How well do first-principles methods describe C15 ErAl2?

### Density
| source | value | notes |
|---|---|---|
| expt. | 6.203 g/cm³ | X-ray density |
| PBEsol | 6.212 g/cm³ | calculated |
| PBE | 6.011 g/cm³ | calculated |
| r2SCAN | 6.24 g/cm³ | calculated |

### Net moment
| source | value | notes |
|---|---|---|
| expt. | 2.37 μB | saturation moment per atom, C15 |
| PBE+U | 1.081 μB/atom | calculated |
| PBEsol | 0.832 μB/atom | calculated |
| WC | 0.809 μB/atom | calculated |
| PBE | 0.851 μB/atom | calculated |
| r2SCAN | 1.049 μB/atom | calculated |

### Lattice constant a
| source | value | notes |
|---|---|---|
| expt. | 7.791 Å | single crystal, X-ray powder diffraction |
| expt. | 7.79 Å | - |
| expt. | 7.797 Å | MgCu2 type |
| expt. | 7.795 Å | Cu2Mg type |
| PBEsol | 7.792 Å | calculated |
| PBE | 7.878 Å | calculated |